crystal  space group  system  functional  remark  refractive index  birefringence  measured
TbPO4  I41/amd  on the r2SCAN+D4 structure  r2SCAN  of the electrons alone, at long wavelengths  1.77  0.0990  refractive index 1.866 (at 589 nm, along c)
α-NbO2  I41/a  -  BLYP  of the electrons alone, at long wavelengths  3.48  0.205  -
orthorhombic InBr  Cmcm, #63  geometry: r2SCAN-rVV10  r2SCAN  of the electrons alone, at long wavelengths  2.73  0.365  -
rock-salt CsF  Fm-3m  -  r2SCAN  of the electrons alone, at long wavelengths  1.51  0.000  refractive index 1.478 (at 589.3 nm, immersion method)
2H-SnS₂  P3̄m1, #164  at the r2SCAN+D4 geometry  r2SCAN  of the electrons alone, at long wavelengths  2.57  0.486  refractive index 2.16 (at 589 nm, least principal value), size of the birefringence 0.69 (CdI2 type, single crystal, at 690 nm)
phenakite-type Li₂MoO₄  -  -  BLYP  of the electrons alone, at long wavelengths  1.67  0.00701  -
monoclinic Ba₃V₄O₁₃  C2/c, #15  -  revPBE  it relaxed far from the starting structure; of the electrons alone, at long wavelengths  1.82  0.0416  -
perovskite KZnF₃  Pm3̄m, #221  -  revPBE+D3  of the electrons alone, at long wavelengths  1.53  0.000  refractive index 1.53 (at 589 nm)
layered perovskite La₂Ti₂O₇  P2₁, #4  -  r2SCAN+D3  of the electrons alone, at long wavelengths  2.28  0.108  -
orthorhombic LiMnPO₄  Pnma, #62  -  HSE06  of the electrons alone, at long wavelengths  1.67  0.0144  refractive index 1.673 (lithiophilite, olivine type, at 589 nm, middle principal value, natural mineral), size of the birefringence 0.014 (lithiophilite, at 589 nm, approximate maximum birefringence)
BN  F-43m  -  PBEsol  of the electrons alone, at long wavelengths  2.15  0.000  refractive index 2.1 (300 K, infrared); BN (hexagonal layered (hBN), P63/mmc): size of the birefringence 0.9 (single crystal, at 250 nm, optically negative, imaging spectroscopic ellipsometry)
Na3AlF6  P21/c  -  RPBE  of the electrons alone, at long wavelengths  1.35  0.00153  refractive index 1.338, size of the birefringence 0.001 (cryolite, monoclinic, at 589 nm, maximum birefringence)
BaEr2ZnO5  Pnma  -  revPBE  of the electrons alone, at long wavelengths  2.12  0.0210  -
cristobalite-type BPO₄  I4̄, #82  -  PBEsol  of the electrons alone, at long wavelengths  1.63  0.00666  refractive index 1.597 (high-cristobalite type, at 589 nm, mean index), size of the birefringence 0.0056 (at 589 nm)
cubic PbF₂  -  -  PBE  of the electrons alone, at long wavelengths  1.81  0.000  refractive index 1.767 (CaF2 type, at 589 nm)
Sr2InNbO6  P21/c  on the r2SCAN+D4 structure  r2SCAN  of the electrons alone, at long wavelengths  2.08  0.00930  -
hexagonal GaS  -  -  LDA  of the electrons alone, at long wavelengths  2.60  0.286  refractive index 2.715 (at 633 nm)
BGO (Bi₄Ge₃O₁₂)  -  -  HSEsol  of the electrons alone, at long wavelengths  1.99  0.000  refractive index 2.15 (298 K)
cubic KI  Fm3̄m, #225  -  B3LYP  of the electrons alone, at long wavelengths  1.61  0.000  refractive index 1.668 (powder, at 589 nm, grain immersion)
spinel CoCr₂O₄  Fd3̄m, #227  -  B3LYP  of the electrons alone, at long wavelengths  2.21  0.000  -
triclinic K₂Mo₂O₇  P1̄, #2  -  PBE+D3  of the electrons alone, at long wavelengths  1.81  0.238  -
tetragonal BaLa₂ZnO₅  I4/mcm, #140  -  PBE  of the electrons alone, at long wavelengths  2.19  0.0247  -
tetragonal KN₃  I4/mcm, #140  -  r2SCAN  of the electrons alone, at long wavelengths  1.57  0.222  size of the birefringence 0.14 (at 589 nm, approximate value)
orthorhombic KVO₃  Pbcm, #57  -  PBE+D3  of the electrons alone, at long wavelengths  1.82  0.156  refractive index 1.901 (at 589 nm, greatest principal value), size of the birefringence 0.142